DFT results

compound, space group, case, method, remark, result, measured
cesium lithium selenide (CsLiSe), "P-6m2, No. 187", -, MACE-MPA-0 (machine-learned potential), -, Voigt–Reuss–Hill shear modulus 11.94 GPa; Hill Young's modulus EH 29.61 GPa; elastic constant C11 41.56 GPa; elastic constant C12 13.09 GPa; elastic constant C13 5.29 GPa; elastic constant C33 41.20 GPa, -
cubic double perovskite Sr2AlNbO6, -, -, r²SCAN, -, average electronic part of the relative permittivity 4.237; long-wavelength index of refraction (isotropic average) 2.058; extraordinary minus ordinary refractive index 0.000, -
intermetallic RhSn2, "Fm-3m, No. 225", -1% biaxial strain in the (001) plane, rev-vdW-DF2, -, "near-Fermi-level density of states (DOS, window half-width ≈ 0.2 eV) 0.432 states/eV per atom; average Fermi velocity 7.643 10⁵ m/s; total energy per atom referenced to zero strain 2.057 meV atom⁻¹; average of the two in-plane principal stresses (tension taken as positive) -1.419 GPa", -
cadmium zinc telluride (Cd3ZnTe4), "P-4m2, No. 115", -, evGW0@r2SCAN, -, computed lowest direct bandgap 1.818 eV, -
Fr2CdH4, I4/mmm, +5.4% shear strain between [001] and [110], HSE06, doubtful: two programs disagree under PBEsol, lowest zone-center optical phonon frequency (negative if imaginary) -187.1 cm-1, -
intermetallic ZrNiZnAl, "P-6m2, No. 187", -, GGA-PBEsol, -, ρ(300 K) 36.7 μΩ-cm, -
bismuth gallium oxide (BiGaO3), "Cm, No. 8", at 3 GPa, GGA-PBEsol, -, cell volume per atom 12.5 A^3/atom, -
Li2AlInSeS3, "P1, No. 1", -, GGA-PBEsol, doubtful, mh* (harmonic average over directions) 0.701 m0, -
Pb3SSe2, P-3m1, -, r²SCAN, without LO-TO splitting, highest phonon wavenumber at q = 0 (without LO–TO splitting) 203 cm-1, -
lutetium scandium sulfide (Lu3ScS8), "P1, No. 1", -, MACE-MPA-0 (machine-learned potential), -, Voigt–Reuss–Hill shear modulus 30.61 GPa; Hill Young's modulus EH 81.07 GPa; Poisson's ratio (Hill) 0.324; longitudinal wave velocity of the polycrystalline aggregate 4.694 km s⁻¹; transverse sound velocity vt of the polycrystalline aggregate 2.394 km s⁻¹; Debye temperature ΘD from the average sound velocity 287.6 K, -
intermetallic Re2Al, "I4/mmm, No. 139", -, r²SCAN, -, ρ 15.58 g/cm3; mean nearest-neighbor separation 2.630 Å; lattice parameter a 2.983 Å; c 9.569 Å; mean bond length between the Re site and its 13 nearest neighbours 2.784 Å, "a = 2.98, c = 9.58 Å (powder)"
intermetallic Pd2Ni, "I4/mmm, No. 139", +3% uniaxial strain along [001], vdW-DF-C09, -, "near-Fermi-level density of states (DOS, window half-width ≈ 0.2 eV) 1.603 states/eV per atom; average Fermi velocity 2.708 10⁵ m/s; spin polarization ratio near the Fermi energy -72.52 %; largest local magnetic moment (spin contribution) 0.859 Bohr magnetons", -
InGa2BP4, "R3m, No. 160", +0.5% biaxial strain in the (0001) plane, r²SCAN, -, lattice parameter a 3.800 Å; c 37.53 Å; ρ 4.129 g/cm3; mean nearest-neighbor separation 2.247 Å; shortest center-to-vertex distance in the B coordination polyhedron 1.955 Å; maximum distance from B to its first-shell neighbors 1.955 Å, -
L12 PtNi3, -, "+2% biaxial strain in the (110) plane, other dimensions held", GGA-PBEsol, -, lowest zone-center optical phonon frequency (negative if imaginary) 144.4 cm-1, -
zirconium ruthenium oxide (ZrRu3O8), "Immm, No. 71", -, PET-OMat-S (machine-learned potential), -, cell volume per atom 11.3 A^3/atom, -
Nb4S3Se5, "P3m1, No. 156", +2.4% uniaxial strain along [1-100], r2SCAN+D3(BJ), -, "near-Fermi-level density of states (DOS, window half-width ≈ 0.4 eV) 0.707 states/eV per atom; total energy per atom referenced to zero strain 5.333 meV atom⁻¹; axial stress under uniaxial loading (tensile positive) 3.293 GPa", -